- rock-salt MgS (space group Fm-3m): r2SCAN+rVV10 cell volume per atom 17.5 A^3/atom [experiment: volume = 17.61 Å³/atom (diffraction)]
- Ti₅Fe₈Ge₃ (space group Pm-3m): r²SCAN cell volume per atom 12.0 A^3/atom
- Cu₂BeGeSe₄ (space group I-4): r2SCAN+rVV10 cell volume per atom 20.0 A^3/atom
- TiRuS₃ (space group P6₃22): r2SCAN+rVV10 cell volume per atom 16.7 A^3/atom
- Ta₃N₃SeS₂ (space group Pmmn): B3LYP cell volume per atom 30.2 A^3/atom
- FeGaB (space group Cmmm): r²SCAN cell volume per atom 11.0 A^3/atom
- Pd₅C₃Bi (space group C2/c): r²SCAN cell volume per atom 15.9 A^3/atom
- Na₃TbHfO₅ (space group Fddd): r²SCAN cell volume per atom 12.9 A^3/atom
- ZnGa₂As₂ (space group R-3m): r2SCAN+rVV10 cell volume per atom 24.4 A^3/atom
- BeZnSnAs2Po (space group P3m1): r2SCAN+rVV10 cell volume per atom 24.9 A^3/atom
- Cu₅InO₄ (space group Pbcn): r²SCAN cell volume per atom 12.4 A^3/atom
- Mg₂Ga₂O₅ (space group C2): r²SCAN cell volume per atom 9.9 A^3/atom